First-principles data

Task: estimate the QSGW result for Se (No. 20) (-3% uniaxial strain along [010]).
Answer: calculated Eg^dir 2.337 eV
When unstrained Se (P3221) is measured, the smallest direct gap is 1.95 eV (at an unstated temperature).

Q: What does PET-OMat-S (machine-learned potential) give for MnGe4S5 (No. 79) (remark: not the ground state)?
A: The elastic tensor component C44 is 2.72 GPa, the polycrystalline Poisson's ratio ν (Hill average) is 0.307, the longitudinal wave velocity of the polycrystalline aggregate is 3.540 km s⁻¹, the aggregate shear-wave velocity VS is 1.869 km s⁻¹ and the elastic Debye temperature θD is 228.1 K.

Task: estimate the GGA-PBEsol result for ordered Mg0.2Zn0.8O (No. 71).
Answer: V/N 10 Å3/atom

Task: estimate the PET-MAD-S 1.6 (machine-learned potential) result for ordered Ba0.5Sr0.5O (No. 187) (-2% uniaxial strain along [11-20]).
Answer: V/N 19 Å3/atom

Task: estimate the HSE result for La3Pt2CuIn3 (No. 189).
Answer: softest optical mode frequency at q = 0 (negative if unstable) 69.55 cm-1

Q: What does B1WC give for PbFeC2O6 (No. 166)?
A: The highest spin magnetic moment among all atomic sites is 3.664 Bohr magnetons.

Q: What does MS0 give for Al3S4 (C2/m)?
A: The DOS within ~0.2 eV of EF is 0.144 states/eV per atom.

Task: estimate the B3PW91 result for Hg2MgSTe2 (No. 119).
Answer: calculated bandgap energy 1.3 eV

Task: estimate the r²SCAN result for Ta2GaC MAX phase (No. 194).
Answer: V/N 14 Å3/atom

Task: estimate the vdW-DF-C09 result for Rb2PdH6 (No. 225) (-1% biaxial strain in the (001) plane) (remark: doubtful).
Answer: electron effective mass 0.81 m0

Q: What does MS2 give for PtVMoSe6 (No. 8)?
A: The DOS within ~0.2 eV of EF is 0.297 states/eV per atom.

Q: What does SevenNet-0 (machine-learned potential) give for CaCe3Se4 (No. 65) (remark: without LO-TO splitting)?
A: The top zone-centre optical mode is 172 cm-1.

Task: estimate the r²SCAN result for Ni3Sn (P63/mmc) (-1% uniaxial strain along [0001]).
Answer: ⟨ε⊥⟩ 0.294 %

Q: What does HISS give for MoPd5 (P-62m)?
A: The softest optical mode frequency at q = 0 (negative if unstable) is 102.2 cm-1.

Task: estimate the PET-OMat-S (machine-learned potential) result for Al2CS (P-4m2) (remark: without LO-TO splitting).
Answer: top zone-centre optical mode 695 cm-1

Q: What does LDA give for VNbO5 (No. 129) (remark: doubtful: it relaxed to a cell whose proportions differ from the given one's by over 8%)?
A: The hole eff. mass (directional harmonic avg.) is 2.030 m0.

Task: estimate the PET-OMat-S (machine-learned potential) result for TiNi4Ge5 (No. 123).
Answer: elastic tensor component C11 153.4 GPa, elastic tensor component C12 93.54 GPa, elastic tensor component C13 111.0 GPa, elastic tensor component C33 129.3 GPa and elastic tensor component C44 -31.69 GPa

Task: estimate the r²SCAN result for AlO (No. 44) (-1% biaxial strain in the (010) plane).
Answer: hole eff. mass (directional harmonic avg.) 1.329 m0, elastic strain energy 2.519 meV/atom and mean in-plane normal stress in the tension-positive convention -2.670 GPa

Q: What does r2SCAN+D3(BJ) give for ordered Ga0.5Al0.5Se (No. 187)?
A: The V/N is 25 Å3/atom.

Q: What does GW (G0W0 from r2SCAN) give for Mg3Nb6O11 (No. 164)?
A: The calculated Eg^dir is 1.698 eV.

Q: What does HSE give for Cr2NiB2 (No. 71) (remark: doubtful: it includes the strain energy of another functional's geometry)?
A: The enthalpy of formation is 0.1 eV/atom.

Q: What does GGA-PBEsol give for Al2B2P3Sb (No. 156)?
A: The enthalpy of formation is -0.1 eV/atom.

Q: What does r²SCAN give for Y5CoPd4 (No. 123) (on the lattice of Y5CoAg4)?
A: The average nearest-neighbor distance ⟨dNN⟩ is 3.085 Å and the avg. 1NN shell distance (Pd site) is 3.242 Å.

Q: What does GGA-PBEsol give for NaBe2Zn2P3 (R3m) (R3m order with 67% unlike pairs)?
A: The modulus of rigidity (Hill average) is 37.01 GPa, the Young's modulus (Voigt–Reuss–Hill average) is 92.30 GPa, the ω_max(Γ) of the simulation cell is 621.3 cm-1, the median energy of optical excitations is 4.137 eV, the ΔE relative to the R-3m ordered structure (67% unlike pairs) is -24.56 meV/atom and the polycrystalline Poisson's ratio ν (Hill average) is 0.247.